Simulation summary

* LuCuO2 [P63/mmc]: mBEEF volume per atom 14.7 A^3/atom
* AgLaTe₂ [R3̄m, no. 166]: SCAN+rVV10 theoretical E_gap 1.37 eV
* TaNb [Fd3̄m, no. 227]: AM05 electronic DOS in a window of about ±0.2 eV centered on the Fermi energy 1.355 states/eV per atom, mean magnitude of the group velocity on the Fermi surface 5.624 10⁵ m/s
* CdRh₂O₄ [Fd3̄m, no. 227], in the ZnRh₂O₄ lattice: r²SCAN avg. NN distance rNN 2.013 Å, ⟨dNN⟩ (Cd site, 4-fold coordination) 2.085 Å
* Tl₂CdPbBr₆ [R3, no. 146]: PBEsol polycrystalline shear modulus in the Voigt-Reuss-Hill approximation 5.52 GPa, Young's modulus (Voigt–Reuss–Hill average) 15.40 GPa, elastic constant C11 36.48 GPa, elastic constant C12 27.15 GPa, elastic constant C13 20.43 GPa
* Sr2AuO2Cl [R-3m], on the lattice of Sr2AuO2Br: r2SCAN+D3(BJ) theoretical E_gap 3.07 eV
* Li₂Ga₂S₃Se [R3m, no. 160]: optB88-vdW theoretical E_gap 0.00 eV
* BSeCl [Amm2]: PET-OMAD-S+D3(BJ) (machine-learned potential) (remark: doubtful: it relaxed to a cell whose proportions differ from the given one's by over 8%; without LO-TO splitting) highest optical phonon frequency at Γ 991 1/cm
* gamma-silicon nitride [Fd3̄m, no. 227], +2.4% uniaxial strain parallel to [001]: PBEsol (remark: without LO-TO splitting) highest optical phonon frequency at Γ 940 1/cm; vs experimental value: unstrained Si3N4 (P63/m): highest zone-centre phonon 1047 cm⁻¹ (Raman)
* CdIn₂GeSbAs₃ [Cm, no. 8]: LDA volume per atom 27.0 A^3/atom
* TiIrCu [Cmcm, no. 63]: HSEsol+SOC volume per atom 14.1 A^3/atom
* BaPbTe2 [R3m]: SCAN theoretical minimum direct energy gap 1.616 eV
* TiV₂Ru [F4̄3m, no. 216], under an applied pressure of 9 GPa: mBEEF electronic DOS in a window of about ±0.2 eV centered on the Fermi energy 1.080 states/eV per atom, mean magnitude of the group velocity on the Fermi surface 4.024 10⁵ m/s
* MgRh₆Si₄ [P6̄m2, no. 187]: PET-MAD-S 1.6 (machine-learned potential) volume per atom 14.0 A^3/atom
* Mn₃Pt [Pm3̄m, no. 221], (110) in-plane biaxial strain of +3%, no out-of-plane cell relaxation: PBEsol (remark: doubtful; without LO-TO splitting) highest optical phonon frequency at Γ 274 1/cm
* L12 Pt₃Pd, in the Pt₃Ag lattice: HSE06 (remark: without LO-TO splitting) highest optical phonon frequency at Γ 192 1/cm
* CdNbPd₂ [P4/mmm, no. 123]: HSE06 elastic constant C13 120.6 GPa, elastic constant C33 215.0 GPa, elastic constant C44 82.67 GPa, Poisson's ratio (Voigt–Reuss–Hill average) 0.321, longitudinal wave velocity of the polycrystalline aggregate 4.754 km s⁻¹, vt (polycrystal) 2.439 km s⁻¹
* Sc3InAl2N6 [P-3m1]: r²SCAN theoretical E_gap 1.57 eV
* selenium [Cmcm, no. 63]: HSE06+D3 theoretical minimum direct energy gap 1.637 eV; vs experimental value: Se (P3221): smallest direct gap 1.95 eV (at an unstated temperature)
* SrCd₃O₄ [Pm3̄m, no. 221]: HISS+SOC theoretical E_gap 1.84 eV
* TiPtSi [F4̄3m, no. 216], under an applied pressure of 2 GPa: HSE06 theoretical E_gap 1.64 eV
* zinc-blende MgSe [F-43m], -2.25% biaxial strain in the (110) plane: PBEsol lowest optical phonon frequency at Γ (imaginary shown as negative) 276.2 1/cm
* BaSrI₂Cl₂ [R3m, no. 160]: r²SCAN (remark: doubtful: the cell and its end members may not have kept one structure) enthalpy of mixing ΔH_mix from the R3̄m end members BaSrCl₄ and BaSrI₄ 81.14 meV/atom
* SrLaNi₄ [F4̄3m, no. 216]: r²SCAN volume per atom 16.3 A^3/atom
* Pb₃Ge₅ [Amm2, no. 38], ε_biax = +1.5% in the (010) plane: r²SCAN electronic DOS in a window of about ±0.2 eV centered on the Fermi energy 0.196 states/eV per atom, strain energy per atom 3.460 meV/atom, mean in-plane stress σ∥ (positive = tensile) 1.083 GPa
* Cs2Pd2PtSe4 [Fmmm], +1.5% biaxial strain in the (010) plane: r²SCAN lowest optical phonon frequency at Γ (imaginary shown as negative) 42.44 1/cm, mean high-frequency relative permittivity 6.318, zero-frequency electronic refractive index (directional average) 2.514
* BaRuAs₂ [R3̄m, no. 166]: N12 E_form -0.56 eV atom⁻¹
* CaRuSn [P4/nmm]: BEEF-vdW volume per atom 24.4 A^3/atom
* Mo₃Cu₂Al₃ [P3m1, no. 156]: PET-OMat-S (machine-learned potential) (remark: without LO-TO splitting) highest optical phonon frequency at Γ 344 1/cm
* MgPtCuGa [F-43m]: LDA (VWN) electronic DOS in a window of about ±0.2 eV centered on the Fermi energy 0.301 states/eV per atom, mean magnitude of the group velocity on the Fermi surface 10.60 10⁵ m/s
* In3GaAs3Sb [Pmm2]: MACE-MPA-0 (machine-learned potential) lowest optical phonon frequency at Γ (imaginary shown as negative) 41.26 1/cm
* Ca₂LaS₃ [P3̄m1, no. 164]: PET-OMat-S (machine-learned potential) (remark: without LO-TO splitting) highest optical phonon frequency at Γ 290 1/cm